formula; symmetry; system; experiment; theory; remark; result
InTe; R3m; sheet, 3 layers; -; HSE06@PBE; doubtful; electron affinity (EA) 3.87 eV
Co2FeWP2; Pmn21, no. 31; -; -; DFT (PBEsol); -; "a 3.607 Å; unit cell dimension b 5.683 Å; unit-cell edge length c 6.577 Å; calculated density 10.34 g/cc; ⟨dNN⟩ 2.217 Å; minimum nearest-neighbour distance 2.152 Å"
half-Heusler TiPtGe; F-43m; (110) surface, 10.5 Å film; -; DFT-LDA; -; VBM depth below vacuum 4.54 eV
Mg3ZnO4; I4/mmm; (100) surface, 8.5 Å film; -; DFT-LDA; -; calculated E_gap 2.52 eV
Ga8TeSe3S4; -; sheet; -; DFT (PBE); doubtful; electron affinity (EA) 3.87 eV
BiSnSbS4; -; neutral vacant Sb site (VSb) in a sheet, 28-atom cell, from the pure elements; -; DFT (PBEsol); doubtful; defect formation enthalpy ΔHf 1.75 eV
Ru2GaAl; P4/mmm; -; -; DFT (PBEsol); -; enthalpy of formation -0.47 eV per atom
CdPbSe2; Pmn21, no. 31; (100) face, 6.1 Å film; -; DFT (r2SCAN); -; calculated lowest direct band-gap energy E_dir 0.963 eV
wurtzite Si0.5Ge0.5; -; (11-20) face, 7.9 Å film, hydrogen-capped; -; DFT (r2SCAN); doubtful: it includes the strain energy of another functional's geometry; surface energy referenced to the bulk and molecular H2 0.246 J m⁻²
Co3Mn; P4/mmm, no. 123; (110) face, 7.9 Å film; -; PET-OMat-S (machine-learned potential); -; surface energy 2.24 J m⁻²
wurtzite ZnTe; P63mc; (11-20) surface, 10.7 Å film; ZnTe (zincblende, F-43m): electron affinity 3.53 eV; DFT (PBE); -; electron affinity (EA) 3.24 eV
Zr6ScMgSi8; C2, no. 5; -; -; DFT (PBE); -; calculated E_gap 0.00 eV
CdRb2I3Cl; Immm, no. 71; -; -; PET-MAD-S 1.6 (machine-learned potential); -; enthalpy of formation -1.54 eV per atom
AgNa3O2; R-3c, no. 167; -; -; PBE+U; -; electron effective mass 0.68 m_e
Zr2InC MAX phase; P63/mmc; Zn substituting for In, 25% Zn; -; DFT (PBEsol); -; "a 3.319 Å; unit-cell edge length c 14.76 Å; average nearest-neighbor distance at the 12-coordinate dopant site 3.153 Å; atomic volume change ΔΩ/Ω0 -1.849 %"
Sc2Y3AlN6; P2/m; neutral N vacancy (next to 4 Sc and 2 Y), 24-atom cell; -; DFT (PBE); -; "mean outward relaxation of the nearest neighbours around the defect 0.068 Å; maximum host-atom displacement Δr_max 0.180 Å"
Ti6BSi2; P-62m, no. 189; neutral vacant Ti site (VTi) (14-fold site), 27-atom cell; -; DFT-LDA; -; DOS within ~0.4 eV of EF 0.913 states/eV per atom
GaAlO3; R-3; (10-11) surface, 8.1 Å film; GaAlO3 (alloy, R-3c): band gap 6.45 eV (film, XPS energy-loss onset); HSE06@PBE; -; calculated lowest direct band-gap energy E_dir 4.393 eV
TaSb3O8F4; Fmmm, no. 69; -; -; DFT (PBEsol); -; volume 14.8 Å³ per atom
BiNaS2; R-3m, no. 166; (11-20) face, 8.0 Å film; BiNaS2 (alloy, Fm-3m): band gap 1.4 eV (nanostructure, optical absorption); HSE06@PBE; -; calculated E_gap 2.51 eV
InGaSbBi; R3m, no. 160; (11-20) face, 9.1 Å film; -; WC; -; VBM depth below vacuum 4.37 eV
willemite-II Si3N4; -; C-for-N substitution (CN), 1 in 16; -; DFT (PBEsol); -; substitution energy E_sub 3.42 eV
ordered Cd0.5Mg0.5Cl2; C2/m, no. 12; two-dimensional (2D) nanosheet, 2 layers; -; PBEsol+D3(BJ); -; VBM depth below vacuum 7.97 eV
CdZn2Hg3S3Se3; P31m, no. 157; (10-10) face, 18.5 Å film; -; r2SCAN+rVV10; -; VBM depth below vacuum 5.82 eV